Computed values

Compound & Symmetry & System & Theory & Remark & Result & experimental value \\
\hline
ScAlN₂ & R3m & +0.8% uniaxial strain along [1-100] & PBEsol on HSE06 bands with spin–orbit coupling & - & spherically averaged electron mobility μ_n (300 K) 39.05 cm²/Vs; longitudinal electron mobility (parallel to stress, 300 K) 27.19 cm²/Vs; mean electron mobility transverse to the applied stress at 300 K 44.99 cm²/Vs & - \\
rutile SnO2 & P42/mnm & -1% biaxial strain in the (001) plane & PBEsol on HSE06 bands with spin–orbit coupling & - & spherically averaged electron mobility μ_n (300 K) 324.2 cm²/Vs; directionally averaged electron mobility in the plane of the applied strain at T = 300 K 275.8 cm²/Vs; μ_e at 300 K (⊥ strained plane) 421.0 cm²/Vs & SnO2 (rutile, P42/mnm): electron mobility 240 cm²/(V s) (highest reported, undoped) \\
AlBNAs & R3m & -1% uniaxial strain along [0001] & PBEsol on HSE06 bands with spin–orbit coupling & - & spherically averaged electron mobility μ_n (300 K) 383.7 cm²/Vs; longitudinal electron mobility (parallel to stress, 300 K) 418.4 cm²/Vs; mean electron mobility transverse to the applied stress at 300 K 366.4 cm²/Vs & - \\
cubic BAs & F-43m & - & PBEsol on HSE06 bands with spin–orbit coupling & - & spherically averaged electron mobility μ_n (300 K) 1346 cm²/Vs; directionally averaged electron mobility in the plane of the applied strain at T = 300 K 1346 cm²/Vs; μ_e at 300 K (⊥ strained plane) 1346 cm²/Vs; isotropically averaged hole mobility (T = 300 K) 2144 cm²/Vs; ⟨μ_h⟩ in the strained plane (300 K) 2144 cm²/Vs; hole mobility perpendicular to the strained plane at 300 K 2144 cm²/Vs & - \\
rhombohedral aluminum carbide & - & +1% biaxial strain in the (0001) plane & PBEsol on HSE06 bands with spin–orbit coupling & - & spherically averaged electron mobility μ_n (300 K) 169.6 cm²/Vs; directionally averaged electron mobility in the plane of the applied strain at T = 300 K 225.1 cm²/Vs; μ_e at 300 K (⊥ strained plane) 58.53 cm²/Vs; isotropically averaged hole mobility (T = 300 K) 21.94 cm²/Vs; ⟨μ_h⟩ in the strained plane (300 K) 27.00 cm²/Vs; hole mobility perpendicular to the strained plane at 300 K 11.81 cm²/Vs & - \\
MgZnO2 & P-6m2 & -1% biaxial strain in the (0001) plane & PBEsol on HSE06 bands with spin–orbit coupling & - & spherically averaged electron mobility μ_n (300 K) 178.9 cm²/Vs; directionally averaged electron mobility in the plane of the applied strain at T = 300 K 187.5 cm²/Vs; μ_e at 300 K (⊥ strained plane) 161.7 cm²/Vs & - \\
rock salt strontium telluride & Fm3̄m & +2.4% biaxial strain in the (110) plane & PBEsol on HSE06 bands with spin–orbit coupling & - & spherically averaged electron mobility μ_n (300 K) 62.37 cm²/Vs; directionally averaged electron mobility in the plane of the applied strain at T = 300 K 61.28 cm²/Vs; μ_e at 300 K (⊥ strained plane) 64.56 cm²/Vs; isotropically averaged hole mobility (T = 300 K) 55.69 cm²/Vs; ⟨μ_h⟩ in the strained plane (300 K) 45.01 cm²/Vs; hole mobility perpendicular to the strained plane at 300 K 77.06 cm²/Vs & - \\
Sc4C3 & R-3m & - & PBEsol on HSE06 bands with spin–orbit coupling & - & spherically averaged electron mobility μ_n (300 K) 53.99 cm²/Vs; in-plane (basal) electron mobility at 300 K 65.55 cm²/Vs; electron mobility (∥ c, 300 K) 30.86 cm²/Vs; isotropically averaged hole mobility (T = 300 K) 59.72 cm²/Vs; basal-plane μ_p at 300 K 80.41 cm²/Vs; hole mobility μ_h along [001] at 300 K 18.34 cm²/Vs & - \\
MgHgS₂ & P4̄m2 & -2% biaxial strain in the (001) plane & PBEsol on HSE06 bands with spin–orbit coupling & - & spherically averaged electron mobility μ_n (300 K) 192.0 cm²/Vs; directionally averaged electron mobility in the plane of the applied strain at T = 300 K 186.3 cm²/Vs; μ_e at 300 K (⊥ strained plane) 203.5 cm²/Vs & - \\
cubic aluminum nitride & F4̄3m & - & PBEsol on HSE06 bands with spin–orbit coupling & - & spherically averaged electron mobility μ_n (300 K) 604.1 cm²/Vs; isotropically averaged hole mobility (T = 300 K) 26.51 cm²/Vs & AlN (P63mc): electron mobility 426 cm²/(V s); AlN (wurtzite, P63mc): hole mobility 14 cm²/(V s) (highest value) \\
B4 magnesium sulfide & - & - & PBEsol on HSE06 bands with spin–orbit coupling & - & spherically averaged electron mobility μ_n (300 K) 189.8 cm²/Vs; in-plane (basal) electron mobility at 300 K 205.4 cm²/Vs; electron mobility (∥ c, 300 K) 158.5 cm²/Vs; isotropically averaged hole mobility (T = 300 K) 16.16 cm²/Vs; basal-plane μ_p at 300 K 8.137 cm²/Vs; hole mobility μ_h along [001] at 300 K 32.20 cm²/Vs & - \\
AlBP2 & R3m & - & PBEsol on HSE06 bands with spin–orbit coupling & doubtful & spherically averaged electron mobility μ_n (300 K) 462.5 cm²/Vs; electron mobility (∥ c, 300 K) 600.2 cm²/Vs; directionally averaged electron mobility in the plane of the applied strain at T = 300 K 496.9 cm²/Vs; isotropically averaged hole mobility (T = 300 K) 271.1 cm²/Vs; basal-plane μ_p at 300 K 363.9 cm²/Vs; hole mobility μ_h along [001] at 300 K 85.52 cm²/Vs & - \\
hexagonal CdH₂O₂ & - & - & PBEsol on HSE06 bands with spin–orbit coupling & - & spherically averaged electron mobility μ_n (300 K) 103.3 cm²/Vs; in-plane (basal) electron mobility at 300 K 115.5 cm²/Vs; electron mobility (∥ c, 300 K) 79.02 cm²/Vs & - \\
aluminum antimonide & - & +1.5% uniaxial strain along [110] & PBEsol on HSE06 bands with spin–orbit coupling & - & spherically averaged electron mobility μ_n (300 K) 327.0 cm²/Vs; longitudinal electron mobility (parallel to stress, 300 K) 630.4 cm²/Vs; mean electron mobility transverse to the applied stress at 300 K 175.3 cm²/Vs; isotropically averaged hole mobility (T = 300 K) 787.5 cm²/Vs; hole mobility parallel to the applied stress at 300 K 395.1 cm²/Vs; 300 K mobility of holes averaged over directions perpendicular to the stress 983.7 cm²/Vs & unstrained AlSb (ZnS type, F-43m): electron mobility 200 cm²/(V s), hole mobility 420 cm²/(V s) \\
wurtzite InN & P63mc & - & PBEsol on HSE06 bands with spin–orbit coupling & - & spherically averaged electron mobility μ_n (300 K) 4976 cm²/Vs; in-plane (basal) electron mobility at 300 K 5190 cm²/Vs; electron mobility (∥ c, 300 K) 4547 cm²/Vs; longitudinal electron mobility (parallel to stress, 300 K) 5190 cm²/Vs; mean electron mobility transverse to the applied stress at 300 K 4869 cm²/Vs; isotropically averaged hole mobility (T = 300 K) 51.74 cm²/Vs & electron mobility 3100 cm²/(V s) (300 K), electron mobility 3200 cm²/(V s) (wurtzite, 298 K, low doping), hole mobility 30 cm²/(V s) (wurtzite, 300 K) \\
orthorhombic silicon disulfide & Ibam & - & PBEsol on HSE06 bands with spin–orbit coupling & - & spherically averaged electron mobility μ_n (300 K) 68.72 cm²/Vs; longitudinal electron mobility (parallel to stress, 300 K) 82.62 cm²/Vs; mean electron mobility transverse to the applied stress at 300 K 61.77 cm²/Vs; isotropically averaged hole mobility (T = 300 K) 26.05 cm²/Vs; hole mobility parallel to the applied stress at 300 K 35.07 cm²/Vs; 300 K mobility of holes averaged over directions perpendicular to the stress 21.55 cm²/Vs & - \\
c-boron phosphide & - & +0.75% uniaxial strain along [111] & PBEsol on HSE06 bands with spin–orbit coupling & - & spherically averaged electron mobility μ_n (300 K) 1322 cm²/Vs; longitudinal electron mobility (parallel to stress, 300 K) 1417 cm²/Vs; mean electron mobility transverse to the applied stress at 300 K 1274 cm²/Vs; isotropically averaged hole mobility (T = 300 K) 1348 cm²/Vs; hole mobility parallel to the applied stress at 300 K 669.5 cm²/Vs; 300 K mobility of holes averaged over directions perpendicular to the stress 1687 cm²/Vs & BP (F-43m): hole mobility 500 cm²/(V s) (1e+18 carriers per cm³, 295 K); unstrained BP (zincblende, F-43m): electron mobility 40 cm²/(V s) (300 K, approximate) \\
Zn2STe & P-4m2 & +1.2% biaxial strain in the (001) plane & PBEsol on HSE06 bands with spin–orbit coupling & - & spherically averaged electron mobility μ_n (300 K) 514.0 cm²/Vs; directionally averaged electron mobility in the plane of the applied strain at T = 300 K 492.1 cm²/Vs; μ_e at 300 K (⊥ strained plane) 557.8 cm²/Vs; isotropically averaged hole mobility (T = 300 K) 161.3 cm²/Vs; ⟨μ_h⟩ in the strained plane (300 K) 195.6 cm²/Vs; hole mobility perpendicular to the strained plane at 300 K 92.70 cm²/Vs & - \\
cadmium telluride & - & at 1.5 GPa & PBEsol on HSE06 bands with spin–orbit coupling & - & spherically averaged electron mobility μ_n (300 K) 1338 cm²/Vs; isotropically averaged hole mobility (T = 300 K) 118.5 cm²/Vs & CdTe (F-43m) at ambient pressure: hole mobility 100 cm²/(V s) (295 K); CdTe (zincblende, F-43m) at ambient pressure: electron mobility 1000 cm²/(V s) (300 K) \\
AlB₃N₄ & P4̄3m & +1.12% shear strain between [110] and [001] & PBEsol on HSE06 bands with spin–orbit coupling & - & spherically averaged electron mobility μ_n (300 K) 714.0 cm²/Vs; isotropically averaged hole mobility (T = 300 K) 186.1 cm²/Vs & - \\
B₂PSb & R3m & - & PBEsol on HSE06 bands with spin–orbit coupling & - & spherically averaged electron mobility μ_n (300 K) 565.8 cm²/Vs; in-plane (basal) electron mobility at 300 K 548.1 cm²/Vs; electron mobility (∥ c, 300 K) 601.1 cm²/Vs; directionally averaged electron mobility in the plane of the applied strain at T = 300 K 548.1 cm²/Vs; μ_e at 300 K (⊥ strained plane) 601.1 cm²/Vs & - \\
B2AsSb & P-4m2 & +2% biaxial strain in the (100) plane & PBEsol on HSE06 bands with spin–orbit coupling & doubtful & spherically averaged electron mobility μ_n (300 K) 595.4 cm²/Vs; directionally averaged electron mobility in the plane of the applied strain at T = 300 K 667.2 cm²/Vs; μ_e at 300 K (⊥ strained plane) 451.8 cm²/Vs; isotropically averaged hole mobility (T = 300 K) 3028 cm²/Vs; ⟨μ_h⟩ in the strained plane (300 K) 1818 cm²/Vs; hole mobility perpendicular to the strained plane at 300 K 5448 cm²/Vs & - \\
CdBeSSe & P3m1 & - & PBEsol on HSE06 bands with spin–orbit coupling & - & spherically averaged electron mobility μ_n (300 K) 342.4 cm²/Vs; in-plane (basal) electron mobility at 300 K 295.1 cm²/Vs; electron mobility (∥ c, 300 K) 437.1 cm²/Vs; isotropically averaged hole mobility (T = 300 K) 45.91 cm²/Vs; basal-plane μ_p at 300 K 50.88 cm²/Vs; hole mobility μ_h along [001] at 300 K 35.98 cm²/Vs & - \\
silver aluminium sulfide & P3m1 & -0.75% uniaxial strain along [0001] & PBEsol on HSE06 bands with spin–orbit coupling & - & spherically averaged electron mobility μ_n (300 K) 62.95 cm²/Vs; longitudinal electron mobility (parallel to stress, 300 K) 41.33 cm²/Vs; mean electron mobility transverse to the applied stress at 300 K 73.77 cm²/Vs; isotropically averaged hole mobility (T = 300 K) 12.59 cm²/Vs; hole mobility parallel to the applied stress at 300 K 11.23 cm²/Vs; 300 K mobility of holes averaged over directions perpendicular to the stress 13.26 cm²/Vs & - \\
AlBAs₂ & P4̄m2 & +1% biaxial strain in the (001) plane & PBEsol on HSE06 bands with spin–orbit coupling & doubtful & spherically averaged electron mobility μ_n (300 K) 270.2 cm²/Vs; directionally averaged electron mobility in the plane of the applied strain at T = 300 K 352.4 cm²/Vs; μ_e at 300 K (⊥ strained plane) 105.8 cm²/Vs; isotropically averaged hole mobility (T = 300 K) 762.7 cm²/Vs; hole mobility perpendicular to the strained plane at 300 K 686.1 cm²/Vs & - \\
GeC & R-3m & -1.2% uniaxial strain along [0001] & PBEsol on HSE06 bands with spin–orbit coupling & doubtful & spherically averaged electron mobility μ_n (300 K) 414.2 cm²/Vs; longitudinal electron mobility (parallel to stress, 300 K) 535.5 cm²/Vs; isotropically averaged hole mobility (T = 300 K) 569.7 cm²/Vs; hole mobility parallel to the applied stress at 300 K 119.0 cm²/Vs; 300 K mobility of holes averaged over directions perpendicular to the stress 795.0 cm²/Vs & - \\
rock-salt MgSe & Fm-3m & +3.6% shear strain between [110] and [001] & PBEsol on HSE06 bands with spin–orbit coupling & - & spherically averaged electron mobility μ_n (300 K) 144.2 cm²/Vs; isotropically averaged hole mobility (T = 300 K) 42.55 cm²/Vs & - \\
rock-salt BaS & Fm-3m & at 2 GPa & PBEsol on HSE06 bands with spin–orbit coupling & - & spherically averaged electron mobility μ_n (300 K) 46.72 cm²/Vs & - \\
GaAlPSb & Pmm2 & -3.6% uniaxial strain along [010] & PBEsol on HSE06 bands with spin–orbit coupling & - & spherically averaged electron mobility μ_n (300 K) 1590 cm²/Vs; longitudinal electron mobility (parallel to stress, 300 K) 1064 cm²/Vs; mean electron mobility transverse to the applied stress at 300 K 1853 cm²/Vs; isotropically averaged hole mobility (T = 300 K) 620.6 cm²/Vs; hole mobility parallel to the applied stress at 300 K 1298 cm²/Vs & - \\
InGaN2 & R3m & - & PBEsol on HSE06 bands with spin–orbit coupling & - & spherically averaged electron mobility μ_n (300 K) 2591 cm²/Vs; in-plane (basal) electron mobility at 300 K 2488 cm²/Vs; electron mobility (∥ c, 300 K) 2797 cm²/Vs; longitudinal electron mobility (parallel to stress, 300 K) 2797 cm²/Vs; mean electron mobility transverse to the applied stress at 300 K 2488 cm²/Vs; isotropically averaged hole mobility (T = 300 K) 85.50 cm²/Vs & - \\
gallium nitride & - & - & PBEsol on HSE06 bands with spin–orbit coupling & - & spherically averaged electron mobility μ_n (300 K) 1602 cm²/Vs; in-plane (basal) electron mobility at 300 K 1655 cm²/Vs; electron mobility (∥ c, 300 K) 1498 cm²/Vs; isotropically averaged hole mobility (T = 300 K) 59.85 cm²/Vs; basal-plane μ_p at 300 K 64.88 cm²/Vs; hole mobility μ_h along [001] at 300 K 49.77 cm²/Vs & electron mobility 1250 cm²/(V s) (wurtzite, 298 K), electron mobility 900 cm²/(V s) (2H), electron mobility 900 cm²/(V s) (hexagonal, 298 K), hole mobility 10 cm²/(V s) (hexagonal, 300 K), hole mobility 0.001 m²/(V s) (298 K, low field), hole mobility 30 cm²/(V s) (wurtzite, highest value) \\
KYS2 & R-3m & at 4 GPa & PBEsol on HSE06 bands with spin–orbit coupling & - & spherically averaged electron mobility μ_n (300 K) 51.52 cm²/Vs; in-plane (basal) electron mobility at 300 K 56.28 cm²/Vs; electron mobility (∥ c, 300 K) 42.00 cm²/Vs; isotropically averaged hole mobility (T = 300 K) 31.03 cm²/Vs; basal-plane μ_p at 300 K 39.68 cm²/Vs; hole mobility μ_h along [001] at 300 K 13.73 cm²/Vs & - \\